Calculated properties

Bi2CuO4 (space group I4cm); DFT-r2SCAN; average volume per atom: 15.5 Å^3/atom [measured: Bi2CuO4 (P4/ncc): volume 15.04 Å³/atom (diffraction)]